Calculated properties

hybrid DFT (HSE06) gives a Ti substitutional on Cu in wurtzite-stannite Cu₂ZnGeS₄ in Pmn2₁, orthorhombic (1/8 substitution) a theoretical widest gap near the Fermi level of 1.217 eV and a theoretical gap between filled and empty levels of 1.217 eV. In experiments on undoped Cu2ZnGeS4 (Pmn21), the band gap is 2.02 eV (300 K, polarized absorption).

r2SCAN+rVV10 gives CaThBr₆ in Pmma, orthorhombic a volume of 29.0 Å³/atom.